rhombohedral ordered GaP0.2As0.6Sb0.2 in R3m, No. 160, uniaxial strain ε = +2.25% along [11-20]
functional: PET-OMat-S (machine-learned potential)
average volume per atom: 25 A^3/atom

rhombohedral La2O6TiZn in R-3, No. 148
functional: MACE-MPA-0 (machine-learned potential)
average volume per atom: 13 A^3/atom
measured: La2O6TiZn (P21/c): volume = 12.33 Å³/atom (diffraction)